HfNbPtS6 in P3m1, (0001) plane strained biaxially by -3% by r2SCAN+D3(BJ) -> lattice strain Δd/d0 of the (0001) planes 2.099 %
ordered Ba0.2Ca0.8Te0.6Se0.4 in Cm by PBEsol -> calculated band gap 1.4 eV
HgIn4Sb4Se in R3m by PET-OMat-S (machine-learned potential) -> ΔEf -0.1 eV atom⁻¹
antiperovskite Ca3SnO, (110) plane strained biaxially by -1.5% by OFR2 -> average volume per atom 21 Å³ per atom [observed: unstrained Ca3SnO (Pm-3m): volume = 22.59 Å³/atom (diffraction)]